Al1 As2 In2 N1 in P3m1 by DFT (PBE) -> crystal density 5.153 g cm⁻³, average distance from each atom to its closest neighbor 2.295 Å, a 3.992 Å, unit cell dimension c 9.820 Å, avg. 1NN shell distance (Al site) 1.879 Å
Bi1 Ge2 S5 Sb1 in R3m by rev-vdW-DF2 -> crystal density 5.007 g cm⁻³, average distance from each atom to its closest neighbor 2.644 Å, a 3.868 Å, unit cell dimension c 48.86 Å, avg. 1NN shell distance (S site) 2.771 Å
Se4 W1 Zr1 in P2/m by PBE+D3(BJ) -> crystal density 7.664 g cm⁻³, average distance from each atom to its closest neighbor 2.587 Å, a 6.041 Å, cell length b 3.485 Å, unit cell dimension c 6.081 Å, lattice angle β of the conventional cell 90.07 deg
Pd1 Pt2 in Immm by DFT (PBEsol) -> crystal density 18.55 g cm⁻³, average distance from each atom to its closest neighbor 2.753 Å, a 2.753 Å, cell length b 3.907 Å, unit cell dimension c 8.268 Å, ⟨d$_{NN}$⟩ (Pt site, 12-fold coordination) 2.757 Å
C1 Cr1 N1 W1 in P3m1 by DFT (PBEsol) -> crystal density 11.86 g cm⁻³, average distance from each atom to its closest neighbor 2.081 Å, a 2.803 Å, unit cell dimension c 5.388 Å, ⟨d$_{NN}$⟩ (Cr site, 6-fold coordination) 2.066 Å
EuRu4P12 in Im-3 by DFT (LDA) -> crystal density 6.085 g cm⁻³, average distance from each atom to its closest neighbor 2.330 Å, a 7.971 Å, ⟨d$_{NN}$⟩ (Eu site, 20-fold coordination) 3.226 Å; vs lab value: a = 8.041 Å (X-ray diffraction)
Ge1 Hf3 O8 in P3 by DFT (PBEsol) -> crystal density 3.829 g cm⁻³, average distance from each atom to its closest neighbor 1.850 Å, a 6.044 Å, unit cell dimension c 10.09 Å, ⟨d$_{NN}$⟩ (Hf site, 4-fold coordination) 1.929 Å
FePd in Pm-3m by DFT (PBE) (remark: not the ground state) -> crystal density 9.511 g cm⁻³, average distance from each atom to its closest neighbor 2.640 Å, a 3.049 Å, shortest interatomic distance involving Pd 2.640 Å